With PBEsol, we obtain for zinc-blende InP (F-43m) a hole mass (harmonic mean over directions) of 0.109 m_e, a shear modulus (Hill average) of 31.92 GPa, a Young's modulus (Hill average) of 82.47 GPa, an elastic constant C11 of 93.03 GPa, an elastic constant C12 of 52.41 GPa and an elastic constant C44 of 43.23 GPa. Experiment gives it a hole mass of 0.4 m_e (298 K), a shear modulus of 34.3 GPa (isotropic average of measured elastic constants), a Young's modulus of 89 GPa, a C11 of 102.2 GPa (single crystal, 298 K), a C12 of 58 GPa (cubic, single crystal, 298 K) and a C44 of 45.6 GPa (zincblende, 300 K). Calculations on ZrTi2Si3O12 (#1) with PBEsol (remark: doubtful) yield a hole mass (harmonic mean over directions) of 3.409 m_e. Calculations on tetragonal perovskite SrSnO3 with PBE (remark: doubtful) yield a hole mass (harmonic mean over directions) of 1.910 m_e. With PBE, we obtain for Mg2GeSiN4 (#7) a hole mass (harmonic mean over directions) of 1.562 m_e.